Compound & Space group & lab value & Theory & Mean atomic volume [Å3/atom] \\
\hline
Li2CdGe & Fm-3m & - & r2SCAN & 16 \\
CaSc2O4 & Cmcm & CaSc2O4 (Pnma): volume = 12.20 Å³/atom (diffraction) & r2SCAN & 12 \\
La3Nb2Ge2 & Pbcm & - & r2SCAN & 26 \\
AlTiNS2 & P-3m1 & - & r2SCAN+rVV10 & 15 \\
CoF3 & I4/mcm & CoF3 (R-3c): volume = 12.09 Å³/atom (diffraction) & r2SCAN+U & 14 \\
MoSi2O7 & C2 & - & r2SCAN & 16 \\
W6Ge & C2/m & - & r2SCAN & 16 \\
Li2Al2CrO5 & C2/m & - & r2SCAN+U & 9 \\